DFT results

At the DFT (PBE) level, LuGaAl2O6 (R3) shows a static k value of 14.4.
At the DFT (PBEsol) level, willemite-II Si3N4 (I-43d) shows a static k value of 9.5. In the lab, Si3N4 (amorphous) shows a static permittivity of 7 (low-frequency).
At the DFT (PBEsol) level, Ge3N4 (I-43d) shows a static k value of 12.3. In experiments on Ge3N4 (amorphous), the static permittivity is 8 (CVD film).
According to DFT (PBE), B2 common salt has a static k value of 20.9. Experiment gives NaCl (Fm-3m) a static permittivity of 5.9.